Hf₂SrBaO₆ (P4/mmm, tetragonal) was studied in revPBE (remark: doubtful: it includes the strain energy of another functional's geometry), where its enthalpy of formation equals -3.2 eV/atom.
InSb₃Se₂Te₄ (Pm, monoclinic) was studied in PET-MAD-S 1.6+D3(BJ) (machine-learned potential), where its enthalpy of formation equals -0.3 eV/atom.
Hf₂TaBa₃O₉ (P4/mmm, tetragonal) was studied in LAK (remark: doubtful: it includes the strain energy of another functional's geometry), where its enthalpy of formation equals -3.5 eV/atom.
Within rev-vdW-DF2, PbSi₄CGe₄ (R3m, rhombohedral) is found to have an enthalpy of formation of 0.4 eV/atom.
Sc₂AgNaTe₄ (P4/mmm, tetragonal) was studied in AM05, where its enthalpy of formation equals -0.8 eV/atom.
Within MACE-MPA-0 (machine-learned potential), AlNi₂Mo (Fm3̄m, cubic) is found to have an enthalpy of formation of -0.2 eV/atom.
ordered Hf₀.₅Zr₀.₅N (P6̄m2, hexagonal) was studied in LDA, where its enthalpy of formation equals -2.2 eV/atom.
Within PBE+U, Al₈Co₃MgO₁₆ (P4̄m2, tetragonal) is found to have an enthalpy of formation of -3.0 eV/atom.
Within MS2, zinc-blende SiGe (F-43m) (remark: doubtful: it includes the strain energy of another functional's geometry) is found to have an enthalpy of formation of 0.0 eV/atom.
Within PBE+D3(BJ), Ga₂In₂Se₃Te (P3m1, trigonal) is found to have an enthalpy of formation of -0.4 eV/atom.
Cd₃Se₂Te (P3m1, trigonal) (33% unlike-species pairs, P3m1 ordering) was studied in PBEsol, where its enthalpy of formation equals -0.5 eV/atom.
HfN (F-43m) was studied in r2SCAN+rVV10 (remark: doubtful: it includes the strain energy of another functional's geometry), where its enthalpy of formation equals -1.8 eV/atom. In experiments on HfN (B1, Fm-3m), the formation enthalpy is -88.2 kcal/mol, or -1.91 eV/atom (298 K).
ordered Ga₀.₅Al₁.₅O₃ (R32, rhombohedral) was studied in MACE-MPA-0 (machine-learned potential), where its enthalpy of formation equals -2.9 eV/atom.
PbSiCSn (R3m) was studied in SevenNet-0 (machine-learned potential) (remark: doubtful: it includes the strain energy of another functional's geometry), where its enthalpy of formation equals 0.4 eV/atom.
CsCl-type GaRu was studied in revPBE, where its enthalpy of formation equals -0.3 eV/atom. In the lab, GaRu (Pm-3m) shows a formation enthalpy of -70.8 kJ/mol (powder, high-temperature direct synthesis calorimetry).
GaAlP2 (Pmc21) was studied in PET-OMAD-S (machine-learned potential), where its enthalpy of formation equals -0.5 eV/atom.